DFT results

Mg₅Co₉As₇ (space group P-6, no. 174); PET-OMat-S (machine-learned potential); atomic volume: 14.1 Å³/atom
ordered MgSn₀.₅Ge₀.₅O₃ (space group R3, no. 146); rigid-ion Morse (force field); atomic volume: 10.5 Å³/atom
TiNb4CN4 (space group C2/m); LDA; atomic volume: 10.3 Å³/atom
B3 ZnO, (111)-plane biaxial strain: -1.5%; PBEsol; atomic volume: 11.6 Å³/atom; vs observed: unstrained ZnO (P63mc): volume 11.90 Å³/atom (293 K, diffraction)